{"formula": "DyCuMnSn2", "sg": "P4/nmm", "xc": "PBE", "enthalpy of formation [eV/atom]": -0.25}
{"formula": "K6IrCrF12", "sg": "R-3m", "xc": "LDA", "electron effective mass m* [m_0]": 2.62}
{"formula": "Ti3V3C2N4", "sg": "C2/m", "case": "+2.4% biaxial strain in the (001) plane", "xc": "PBE", "atomic volume [Å³/atom]": 9.7}
{"formula": "cubic cesium cadmium bromide", "xc": "r2SCAN", "theoretical energy band gap [eV]": 1.40, "lab value": "CsCdBr3 (P63/mmc): optical gap = 4.1 eV (experimental value quoted from earlier work)"}